Simulation summary

When Ti3GaC [Pm-3m] is calculated with TPSS, the average DOS within approximately ±0.2 eV of the Fermi level is 0.613 states/eV per atom.
When C6H2F2N2O [No. 19] is calculated with r2SCAN+D3(BJ) (remark: doubtful), the CBM effective mass is 4.20 m₀.
We ran r2SCAN meta-GGA on AgMnZnAsTe4 [No. 82] (remark: doubtful) and found that its CBM effective mass is 0.48 m₀.
When SnIn2Se2Te2 [Imm2] is calculated with r2SCAN meta-GGA, the average DOS within approximately ±0.2 eV of the Fermi level is 0.297 states/eV per atom.
We ran DFT (PBEsol) on In2GaBAs4 [I-42m] and found that its GH is 38.27 GPa, its Young's modulus (Voigt–Reuss–Hill average) is 97.29 GPa, its elastic tensor component C11 is 103.4 GPa, its elastic tensor component C12 is 51.30 GPa, its elastic tensor component C13 is 53.67 GPa and its elastic tensor component C33 is 114.1 GPa.
When Gd3Cu8Ga4 [No. 186] is calculated with PBE+U, the maximum atom-resolved spin moment is 6.990 μ_B.
When Zr4S2Se5Te [No. 156] (+1.5% biaxial strain in (0001), no Poisson relaxation) is calculated with rev-vdW-DF2 (remark: doubtful), the average DOS within approximately ±0.4 eV of the Fermi level is 0.249 states/eV per atom.
When tungsten [No. 66] is calculated with DFT (PBEsol), the calculated Eg is 0.00 eV. Experimentally, W (Im-3m) has a band gap of 0 eV (a metal, no gap).